WGe2SiO8 in No. 156 | PBEsol | lowest ω_opt(Γ) (< 0 if imaginary) -143.6 1/cm
HfSiC2 in No. 115 | PBEsol | incompressibility 176 GPa
hcp Re in P63/mmc | r2SCAN | unit cell dimension a 2.757 angstrom | length of lattice vector c 4.469 angstrom | mass per unit volume 21.03 g cm⁻³ | average nearest-neighbor distance 2.743 angstrom | minimum distance from Re to its nearest neighbors 2.743 angstrom | d_max from Re to its first coordination shell 2.757 angstrom [experiment: a = 2.76, c = 4.46 Å (hexagonal), density = 20.8 g/cm³ (298 K)]
NbTiHfN3 in No. 164, [0001] axis strained uniaxially by +1.5% | PBEsol | DOS near EF (about ±0.4 eV) 0.398 states/eV per atom | energy relative to the unstrained structure 2.284 meV atom⁻¹ | uniaxial stress (tension positive) 4.575 GPa
cubic perovskite rubidium copper trifluoride | PBE | V/N 14.2 Å3/atom
La3RuAl2O9 in P4/mmm | PBE | DOS near EF (about ±0.4 eV) 0.167 states/eV per atom | spin polarization near EF -25.34 % | highest spin moment of any atom 0.579 Bohr magnetons
Hg2Pt in No. 123, [110] axis strained uniaxially by +3% | MS2 (remark: doubtful) | mean Fermi speed 9.492 10⁵ m/s
BiMg3 in No. 221, same cell size and shape as Mg3Sb | r2SCAN (remark: doubtful) | mean Fermi speed 10.13 10⁵ m/s
Re2TaTi in No. 47 | PBEsol | DOS near EF (about ±0.2 eV) 0.493 states/eV per atom | mean Fermi speed 6.138 10⁵ m/s
Zr3N2O3 in No. 63 | PBEsol (remark: doubtful: the k-points may have missed a band edge, or a crossing of bands) | calculated E_gap 2.81 eV
SnS2 (tin disulfide) in No. 227, (001) biaxial strain, ε = +0.5% | PBE (remark: doubtful) | average electronic part of the relative permittivity 6.996 [experiment: unstrained SnS2 (P-3m1): electronic permittivity = 7.6 (in the basal plane)]
V3Cr3Ga2 in Pmm2, +3.38% shear strain between [001] and [010] | PET-OMat-S (machine-learned potential) | energy relative to the unstrained structure 3.472 meV atom⁻¹ | shearing stress (τ) 2.488 GPa
WSnO5 in No. 6, strained +5.4% in shear between [100] and [010] | PBE (remark: doubtful: the cells may differ in a second way, such as a distortion that only some of them made, so their differences needn't come from the stated change) | average nearest-neighbor distance 1.899 angstrom
V2LaBaO6 in No. 123 | PBE+U | unit cell dimension a 4.030 angstrom | length of lattice vector c 7.745 angstrom
MgGeO3 (magnesium metagermanate) in No. 99 | B3LYP | calculated minimum direct band gap 4.409 eV [experiment: MgGeO3 (Pbca): optical gap = 5.68 eV (polycrystal, 295 K, diffuse reflectance)]
SiO2 (silica) in No. 141 | MACE-MPA-0 (machine-learned potential) | energy relative to the C2221 phase 264.8 meV atom⁻¹
GdFeCoGe2 in I-4m2 | SevenNet-l3i5 (machine-learned potential) (remark: without LO-TO splitting) | highest Γ-point phonon frequency 294 1/cm
B2 IrAl | optB88-vdW | calculated E_gap 0.00 eV
ordered Cs0.25Rb0.75H in No. 221 | PBEsol | V/N 27.4 Å3/atom
γ-nickel, [001] axis strained uniaxially by +0.8% | PBEsol | mass per unit volume 9.376 g cm⁻³ | average nearest-neighbor distance 2.441 angstrom | minimum distance from Ni to its nearest neighbors 2.441 angstrom | d_max from Ni to its first coordination shell 2.454 angstrom | ⟨ε⊥⟩ -0.290 % [experiment: unstrained Ni (Fm-3m): density = 8906 kg/m³ (293 K, 99.9% pure)]
Ni5PtFe2 in No. 47 | EAM (force field) (remark: without LO-TO splitting) | highest Γ-point phonon frequency 304 1/cm
InSc3YN5 in No. 160, (0001) biaxial strain, ε = +1.2% | SevenNet-0 (machine-learned potential) | energy relative to the unstrained structure 3.869 meV atom⁻¹ | mean in-plane stress (negative in compression) 4.115 GPa
Al2CuPt in No. 10 | revPBE (remark: doubtful: it includes the strain energy of another functional's geometry) | heat of formation -0.45 eV/atom
CdPbSSe in No. 156, [11-20] axis strained uniaxially by -0.5% | PET-MAD-S 1.6 (machine-learned potential) | V/N 24.9 Å3/atom